Simulation summary

GaSe in C2/m, on the lattice of GaTe
functional: HSE06+D3(BJ)
lowest optical phonon at the zone centre (negative if imaginary): 50.60 cm⁻¹

InRbCsBr5 in Pmmm
functional: optB88-vdW
highest zone-centre vibration of the computed cell: 186.8 cm⁻¹

NbPb2YO6 in C2/m
functional: r²SCAN+rVV10
calculated band gap: 2.41 eV

ZnAg2GeTe4 in I-4
functional: PBE0
calculated band gap: 1.46 eV

SrNiPtZn2 in Cmcm
functional: MACE-MPA-0 (machine-learned potential)
remark: without LO-TO splitting
highest zone-center phonon frequency: 196 cm⁻¹

Cs2PbCl5Br in I4mm
functional: DFT-HSE06
calculated band gap: 2.14 eV

InScY2N4 in P4/mmm
functional: DFT-HSE06
volume: 13.3 Å³ per atom

InAl2N3 in I-4m2, +3% uniaxial strain along [110]
functional: PET-MAD-S 1.6 (machine-learned potential)
energy relative to the unstrained cell: 5.759 meV/atom
uniaxial stress, positive in tension: 5.329 GPa

AlGaMgSeSTe2 in P1, +1.5% biaxial strain in the (010) plane
functional: G0W0+BSE
refractive index at 589 nm with excitons: 2.714

LaSb2O4I in P4/mmm
functional: r²SCAN+D3(BJ)-ATM
volume: 18.2 Å³ per atom

PtSrP in P-6m2
functional: MACE-MPA-0 (machine-learned potential)
remark: without LO-TO splitting
highest zone-center phonon frequency: 253 cm⁻¹

AlPt in P4/nmm
functional: DFT-r2SCAN
formation energy: -1.03 eV per atom
experiment: AlPt (P213): formation enthalpy = -199.9 kJ/mol (quoted from the de Boer and Pretorius compilations)

Na3ClF2 in P-3m1
functional: DFT-HSE06
calculated band gap: 5.36 eV

GaZnHfMg in Pmmm
functional: DFT-PBEsol
remark: without LO-TO splitting
highest zone-center phonon frequency: 297 cm⁻¹

Ba8P4SO in C2/m
functional: PBEsol+D3(BJ)
remark: doubtful: it includes the strain energy of another functional's geometry
formation energy: -1.37 eV per atom

Tl2CaGeS4 in I-42m
functional: DFT-HSE06
formation energy: -0.85 eV per atom

CuTaTiC in R3m
functional: PET-MAD-S 1.6 (machine-learned potential)
elastic constant C44: 44.59 GPa
Poisson's ratio (Hill average): 0.331

Ir5Ta3 in Amm2
functional: DFT-HSE06
lowest optical phonon at the zone centre (negative if imaginary): 83.74 cm⁻¹

Mg2Si in P-62m
functional: DFT-PBEsol
formation energy: -0.12 eV per atom
experiment: Mg2Si (cubic, Fm-3m): formation enthalpy = -63.59 kJ/mol, or -0.2197 eV/atom

BiNi2In4Ag2Sb3 in C2
functional: MACE-MPA-0 (machine-learned potential)
volume: 22.3 Å³ per atom

Bi2Mg2Sr in I4/mmm
functional: DFT-r2SCAN
calculated smallest direct gap: 0.655 eV

CuAl3P2S2 in P-4m2
functional: DFT-PBEsol
remark: doubtful
static dielectric constant: 9.9

Zn3Mg2S4Se in I-4m2
functional: DFT-HSE06
formation energy: -1.17 eV per atom

GeSi4C4Sn in I-4, +1.5% uniaxial strain along [001]
functional: DFT-PBEsol
lowest optical phonon at the zone centre (negative if imaginary): 169.7 cm⁻¹
mean lattice thermal conductivity at 300 K: 72.07 W/(m K)
lattice thermal conductivity across the c axis at 300 K: 71.86 W/(m K)
lattice thermal conductivity along the c axis at 300 K: 72.49 W/(m K)
mean lattice thermal conductivity at 300 K with a single isotope of each element: 79.71 W/(m K)